Calculated properties

## monoclinic LuScMn<sub>3</sub>FeC<sub>4</sub> (space group C2, No. 5)
SOGGA11 results
density of states within about 0.4 eV of the Fermi energy: 0.689 states/eV per atom
mixing energy relative to LuScMn<sub>4</sub>C<sub>4</sub> and LuScFe<sub>4</sub>C<sub>4</sub> in the F222 structure: -4.689 meV/atom

## MgNbCo<sub>2</sub>, (110)-oriented film, approx. thickness 11 Å, Ga instead of the outermost Mg
LDA results
magnetization M: 0.00 μB per atom

## Sc2Se3 (space group R-3)
r²SCAN results
lattice constant a: 6.690 Å
unit-cell parameter c: 19.09 Å

## CuMoO<sub>4</sub>-III (space group P-1, No. 2)
PBEsol results
remark: not the ground state
V/N: 11.0 Å3/atom
lab value: volume 11.13 Å³/atom (diffraction)

## tetragonal Nb<sub>4</sub>SiBi<sub>2</sub> (space group I4/mcm, No. 140)
PET-OMat-S (machine-learned potential) results
remark: without LO-TO splitting
highest-frequency Γ mode without LO–TO splitting: 453 cm⁻¹

## Zr4RhCo (space group I422), Hf substituting for Zr, 1 in 16
PET-MAD-S 1.6 (machine-learned potential) results
substitution energy: -0.05 eV

## ScVO3 (space group Pnma), neutral F interstitial, 40-atom cell, from the pure elements
r2SCAN+rVV10 results
remark: doubtful: it includes the strain energy of another functional's geometry
defect formation enthalpy ΔH<sub>f</sub>: -1.73 eV

## (10-11) rhombohedral Ti<sub>2</sub>Se<sub>3</sub> surface (space group R-3c, No. 167), 10.3-Å-thick slab
r²SCAN results
⟨d<sub>NN</sub>⟩: 2.472 Å
z<sub>max</sub> − z<sub>min</sub> of the slab's atomic positions: 11.06 Å
shortest interatomic distance: 2.367 Å

## RhPt3In, (001) film, about 8 Å thick ({110} on the underlying tetragonal axes), with Ga for the outermost In
r²SCAN results
density of states within about 0.2 eV of the Fermi energy: 1.025 states/eV per atom

## cubic TiW<sub>3</sub> (space group Fm-3m, No. 225)
PET-OMAD-S (machine-learned potential) results
enthalpy of formation: -0.06 eV atom⁻¹

## Rh2CoAl, (11-20) film, about 8 Å thick
r²SCAN results
density of states within about 0.2 eV of the Fermi energy: 0.868 states/eV per atom
spin polarisation in the vicinity of the Fermi level: -0.80 %
maximum local spin moment: 1.969 Bohr magnetons

## (11-20) rhombohedral SrCu<sub>3</sub> surface (space group R-3m, No. 166), 4.2-Å-thick slab
vdW-DF-cx results
surface energy σ: 1.31 J/m^2

## monoclinic Co<sub>8</sub>C<sub>3</sub>N (space group C2/m, No. 12)
PBEsol results
density of states within about 0.4 eV of the Fermi energy: 0.978 states/eV per atom
mixing energy relative to Co<sub>2</sub>N and Co<sub>2</sub>C in the Pnnm structure: -6.345 meV/atom

## tetragonal Ca<sub>2</sub>Cu<sub>4</sub>Si<sub>3</sub>P (space group P4mm, No. 99), As substituting for P, 1 out of 4
MACE-MPA-0 (machine-learned potential) results
substitution energy: 0.19 eV

## rhombohedral Cd<sub>3</sub>Zn<sub>4</sub>S<sub>4</sub>Se<sub>3</sub> (space group R3m, No. 160)
revM11 results
computed largest energy gap near the Fermi level: 6.571 eV
computed HOMO-LUMO energy gap ΔE<sub>HL</sub>: 6.571 eV

## orthorhombic BaMgGe (space group Pnma, No. 62)
r²SCAN results
V/N: 28.4 Å3/atom
lab value: BaMgGe (P4/nmm): volume 28.42 Å³/atom (diffraction)